{"compound": "Nb₂Ni₃Co", "space_group": "#166", "method": "HSE", "average volume per atom [Å^3/atom]": 12.5}
{"compound": "CdI2-type SiS2", "space_group": "P-3m1", "system": "at 4.5 GPa", "method": "rev-vdW-DF2", "average volume per atom [Å^3/atom]": 16.6, "experiment": "SiS2 (I-42d) at ambient pressure: volume 21.34 Å³/atom (diffraction)"}
{"compound": "1T-SnSe2", "space_group": "P-3m1", "method": "LDA", "average volume per atom [Å^3/atom]": 24.6, "experiment": "volume 25.64 Å³/atom (diffraction)"}
{"compound": "MgCaZn₃Se₅", "space_group": "#44", "method": "r²SCAN", "average volume per atom [Å^3/atom]": 25.6}
{"compound": "MoRh", "space_group": "#11", "method": "r²SCAN", "average volume per atom [Å^3/atom]": 14.5}
{"compound": "ordered Hg₀.₆Zn₀.₄Te", "space_group": "#119", "system": "-1.2% [001] uniaxial strain", "method": "PET-OMAD-S+D3(BJ) (machine-learned potential)", "average volume per atom [Å^3/atom]": 30.6}
{"compound": "ordered Mg₀.₁₂₅Hg₀.₂₅Zn₀.₆₂₅Se", "space_group": "#156", "method": "GGA-PBEsol", "average volume per atom [Å^3/atom]": 24.3}
{"compound": "Ta₂AuZn", "space_group": "#123", "method": "GGA-PBEsol", "average volume per atom [Å^3/atom]": 16.2}
{"compound": "Ti4Al3", "space_group": "I4/mmm", "method": "MS0", "average volume per atom [Å^3/atom]": 16.6}
{"compound": "InGa3TeSe3", "space_group": "Cm", "method": "PET-OMat-S+D3(BJ) (machine-learned potential)", "average volume per atom [Å^3/atom]": 27.2}
{"compound": "ordered Mg₀.₅Cd₀.₂₅Zn₀.₂₅S", "space_group": "#8", "method": "BLYP+D3", "average volume per atom [Å^3/atom]": 23.0}
{"compound": "MgHfZn", "space_group": "I4mm", "method": "PET-OMat-S (machine-learned potential)", "average volume per atom [Å^3/atom]": 19.3}